First-principles data

compound	case	theory	remark	highest-frequency Γ mode without LO–TO splitting [1/cm]	expt.
cubic scandium nitride	ε_biax = +3% in the (111) plane	DFT (PBE)	without LO-TO splitting	235	ScN (Fm-3m): highest zone-centre phonon 340.7 cm⁻¹ (film, spectroscopic ellipsometry)